First-principles data

With DFT (r2SCAN), we obtain for TaCo2Al2 in Fmmm a cell volume per atom of 13.5 Å³/atom.
Calculations on hafnium zirconium titanium sulfide (HfZrTiS6) in #8 with rVV10 yield a cell volume per atom of 21.9 Å³/atom.
With DFT (LDA), we obtain for YAlF6 in Fm-3m a cell volume per atom of 15.2 Å³/atom.
With AM05, we obtain for ordered Zn0.5Cd0.5S in #115 a cell volume per atom of 22.3 Å³/atom.
With DFT-PBEsol, we obtain for ordered Mg0.25Zn0.75O in #215 (2 GPa) a cell volume per atom of 11.7 Å³/atom.
Calculations on Al3NPAs in #44 (-3% equibiaxial strain in (001)) with revTPSS yield a cell volume per atom of 16.8 Å³/atom.
With DFT-PBEsol, we obtain for Ga3P2Sb in I-4m2 (+1.6% biaxial strain in the (001) plane) a cell volume per atom of 23.0 Å³/atom.
With PET-OMat-S (machine-learned potential), we obtain for strontium calcium oxide (SrCa2O3) in #164 a cell volume per atom of 15.3 Å³/atom.
Calculations on Pd2AuIn intermetallic in #123 with DFT-PBEsol yield a cell volume per atom of 16.2 Å³/atom.
Calculations on Na3AgLi2Sb2 in P3m1 with DFT (r2SCAN) yield a cell volume per atom of 23.8 Å³/atom.
With DFT-PBEsol, we obtain for BaMgAsBr in #129 (-2% equibiaxial strain in (110)) a cell volume per atom of 27.5 Å³/atom.
Calculations on W2RuPt intermetallic in #139 with r2SCAN+SOC yield a cell volume per atom of 14.9 Å³/atom.
With DFT (LDA), we obtain for PbFCl-type LaSF a cell volume per atom of 18.0 Å³/atom. Experimentally, it has a volume of 19.09 Å³/atom (diffraction).
With MS-PBEl, we obtain for vanadium boride (VB4) in #71 a cell volume per atom of 7.9 Å³/atom.
With DFT-PBEsol, we obtain for GeO2 in #33 a cell volume per atom of 15.6 Å³/atom. Experiment gives GeO2 (P42/mnm) a volume of 9.26 Å³/atom (diffraction).
Calculations on lithium tin iodide (LiSn2I5) in #5 with hybrid DFT (HSE06) yield a cell volume per atom of 41.0 Å³/atom.
With r2SCAN+SOC, we obtain for PbCl2-type CdF2 a cell volume per atom of 12.0 Å³/atom. In experiments on CdF2 (Fm-3m), the volume is 13.03 Å³/atom (diffraction).
Calculations on potassium calcium bismuth arsenide (K2Ca2BiAs) in #99 with MS1 yield a cell volume per atom of 38.0 Å³/atom.
Calculations on zinc gallium sulfide (ZnGa2S4) in #121 with DFT-PBEsol yield a cell volume per atom of 20.3 Å³/atom.
With BEEF-vdW, we obtain for TaCu in Cmcm a cell volume per atom of 15.3 Å³/atom.
Calculations on AgIn2Sn intermetallic in #99 with DFT-PBEsol yield a cell volume per atom of 23.1 Å³/atom.
Calculations on BSe in P-3m1 with r2SCAN+rVV10 yield a cell volume per atom of 16.5 Å³/atom.
With r2SCAN+D3(BJ), we obtain for CaBiSbF8 in Cm a cell volume per atom of 14.9 Å³/atom.
Calculations on Sr3As2P in #189 with hybrid DFT (HSE06) yield a cell volume per atom of 30.0 Å³/atom.
Calculations on MgVRu2 intermetallic in #123 with DFT-PBEsol yield a cell volume per atom of 13.9 Å³/atom.
With DFT (r2SCAN), we obtain for MgTiIrPt intermetallic in #119 a cell volume per atom of 15.0 Å³/atom.
With DFT-PBEsol, we obtain for Rh3In in P63/mmc a cell volume per atom of 14.9 Å³/atom.
Calculations on Ca2HfZrSb4 in P2/m with hybrid DFT (HSE06) yield a cell volume per atom of 28.0 Å³/atom.
Calculations on Hf2Mo intermetallic in #63 with HSEsol+SOC yield a cell volume per atom of 19.4 Å³/atom.
With PET-OMAD-S+D3(BJ) (machine-learned potential), we obtain for TiSiO4 in Cmmm a cell volume per atom of 9.0 Å³/atom.
With HSEsol, we obtain for InScCu2O2Te2 in #99 a cell volume per atom of 17.1 Å³/atom.
With PET-OMAD-S (machine-learned potential), we obtain for antifluorite Mg2Ge a cell volume per atom of 21.4 Å³/atom.